{"formula": "Ti2GaSnGe2", "sg": "P1", "xc": "PBEsol", "volume [Å³/atom]": 16.8}
{"formula": "ScPdIn2", "sg": "Cmcm", "xc": "MACE-MPA-0 (machine-learned potential)", "volume [Å³/atom]": 20.9}
{"formula": "Sc2Zn2Sn", "sg": "C2/m", "xc": "SCAN", "volume [Å³/atom]": 19.0}
{"formula": "YScS3", "sg": "Cmcm", "xc": "PBEsol", "volume [Å³/atom]": 20.0}
{"formula": "Fe2Ni3Al3", "sg": "Amm2", "xc": "EAM (force field)", "volume [Å³/atom]": 12.8}
{"formula": "KGeNO", "sg": "Pca21", "xc": "r2SCAN+rVV10", "volume [Å³/atom]": 15.0}
{"formula": "Ta5Mo3", "sg": "P4/mmm", "xc": "r2SCAN", "volume [Å³/atom]": 17.0}
{"formula": "CaY3Zr2N6", "sg": "C2/m", "xc": "PBEsol", "volume [Å³/atom]": 13.3}
{"formula": "IrCo2NiGa4", "sg": "R-3m", "xc": "PET-OMat-S (machine-learned potential)", "volume [Å³/atom]": 12.8}
{"formula": "LaZn2In", "sg": "Pmma", "xc": "r2SCAN+SOC", "volume [Å³/atom]": 22.3}
{"formula": "Li2GeF6", "sg": "P42/mnm", "xc": "HSE06", "volume [Å³/atom]": 10.4, "measured": "Li2GeF6 (P321): volume 10.48 Å³/atom (diffraction)"}
{"formula": "MgAg4Al2", "sg": "R-3m", "xc": "PBEsol", "volume [Å³/atom]": 17.3}
{"formula": "CdZn3S3Te", "sg": "Cm", "xc": "r2SCAN", "volume [Å³/atom]": 23.1}
{"formula": "In2TeS4", "sg": "C2/m", "xc": "rev-vdW-DF2", "volume [Å³/atom]": 25.8}
{"formula": "ScZrRuIr", "sg": "Imm2", "xc": "HSE06", "volume [Å³/atom]": 16.9}
{"formula": "Pt8Ni", "sg": "I4/mmm", "xc": "MEAM (force field)", "volume [Å³/atom]": 14.6}
{"formula": "RbMgRhCl6", "sg": "P312", "xc": "SevenNet-0 (machine-learned potential)", "volume [Å³/atom]": 28.8}
{"formula": "Ca3MgNb2N6", "sg": "P1", "xc": "TPSS", "volume [Å³/atom]": 14.9}
{"formula": "Hf3Rh2PdGaAl2", "sg": "Amm2", "xc": "r2SCAN", "volume [Å³/atom]": 16.9}
{"formula": "MnSb2 (manganese diantimonide)", "sg": "Pa-3", "xc": "r2SCAN", "volume [Å³/atom]": 24.2}
{"formula": "Ca2Y4HfTiP8", "sg": "C2/m", "xc": "PBEsol", "volume [Å³/atom]": 20.6}
{"formula": "CsNaMgCdSb2", "sg": "Cm", "xc": "SevenNet-0 (machine-learned potential)", "volume [Å³/atom]": 34.2}
{"formula": "V12GeAs3", "sg": "Fm-3", "xc": "PBEsol", "volume [Å³/atom]": 12.9}
{"formula": "CaGeO3 (calcium metagermanate)", "sg": "R-3", "xc": "rigid-ion Morse (force field)", "volume [Å³/atom]": 11.6, "measured": "CaGeO3 (Pnma): volume 10.32 Å³/atom (diffraction)"}